face-centered cubic Pb by r2SCAN+rVV10 -> lattice parameter a 4.958 Å [experimental value: a = 4.95 Å (polycrystal, 298 K, X-ray powder diffraction)]
AlB2-type TaB2 by rVV10 -> bulk modulus B0 301 GPa [experimental value: bulk modulus 336.3 GPa (AlB2-type hexagonal, powder, equation of state from high-pressure X-ray diffraction)]
gahnite (ZnAl2O4) by r2SCAN0 (remark: the highest polar mode's) -> zone-center transverse-optic mode frequency ωTO 679 cm⁻¹
alpha-SnO (P4/nmm) by B3LYP (remark: it relaxed far from the starting structure) -> theoretical Eg (direct) 3.56 eV [experimental value: smallest direct gap 2.5 eV]
rutile NiF2 (P42/mnm) by rVV10 -> bulk modulus B0 118 GPa [experimental value: bulk modulus 120.71 GPa (rutile, 300 K, adiabatic, Hill average from single-crystal elastic constants, ultrasonic pulse)]
cotunnite (PbCl2) (Pnma) by vdW-DF3-opt2 -> volume per atom 25.9 Å3/atom [experimental value: volume 25.91 Å³/atom (diffraction)]
cubic ZrW2O8 (P213) by optB86b-vdW -> theoretical band-gap energy 3.65 eV [experimental value: band gap 4.0 eV (powder)]
L12 TaRh3 by optB88-vdW -> lattice parameter a 3.891 Å [experimental value: a = 3.86 Å (L1_2)]
layered perovskite Sr2RuO4 (I4/mmm) by RPBE -> isotropic shear modulus 61.2 GPa, aggregate Young's modulus 157 GPa, ν (polycrystalline) 0.279, elastic stiffness constant C11 221 GPa, elastic stiffness constant C12 72.7 GPa, elastic stiffness constant C13 71.3 GPa [experimental value: shear modulus 66.8 GPa (a Voigt average, at room temperature, from the elastic constants, on a single crystal), C11 232 GPa (single crystal, 300 K, resonant ultrasound spectroscopy), C12 128 GPa (single crystal, 4 K, pulse-echo ultrasound), C13 85 GPa (tetragonal layered perovskite, single crystal, 4 K, resonant ultrasound spectroscopy)]
cubic RuO2 (Pa-3) by SCAN -> lattice parameter a 4.849 Å [experimental value: a = 4.859 Å (time-of-flight neutron powder diffraction)]
gamma-Ag2WO4 (Fd-3m) by BLYP -> lattice parameter a 9.635 Å [experimental value: a = 9.335 Å (powder X-ray diffraction)]
dreyerite (BiVO4) by optB88-vdW -> ΔHf -2.18 eV atom⁻¹
CrSi (P213) by vdW-DF-cx -> volume per atom 11.9 Å3/atom [experimental value: volume 12.33 Å³/atom (diffraction)]
monoclinic KEuPSe4 (P21/m) by r2SCANh -> lattice parameter a 6.905 Å, b lattice parameter 7.051 Å, lattice constant c 9.030 Å, angle between the a and c axes 107.25 degrees [experimental value: a = 6.847, b = 6.952, c = 9.044 Å (crystal structure refinement, on the paper's own axes)]
cubic Li (Im-3m) by BLYP -> isotropic shear modulus 4.33 GPa, aggregate Young's modulus 11.8 GPa, ν (polycrystalline) 0.358, elastic stiffness constant C11 14.8 GPa, elastic stiffness constant C12 13.3 GPa, elastic stiffness constant C13 13.3 GPa [experimental value: shear modulus 4.2 GPa (β (bcc, A2)), Young's modulus 11.47 GPa (bcc, 83 K), Poisson's ratio 0.36 (bcc), C11 13.5 GPa (cubic, single crystal, 298 K, adiabatic), C12 11.44 GPa (bcc, single crystal, 298 K)]
α-MnMoO4 by vdW-DF-cx -> volume per atom 13.9 Å3/atom [experimental value: volume 14.23 Å³/atom (diffraction)]